Computed values

With rVV10, we obtain for TlGaSSe (C2/m) (+3% uniaxial strain along [100]) a volume of 25.6 Å³/atom. When unstrained Ca3SiO5 (R3m) is measured, the volume is 13.10 Å³/atom (diffraction). With r2SCAN, we obtain for rhombohedral alite (Ca₃SiO₅) (-1.2% equibiaxial strain in (101̄0)) a volume of 13.4 Å³/atom.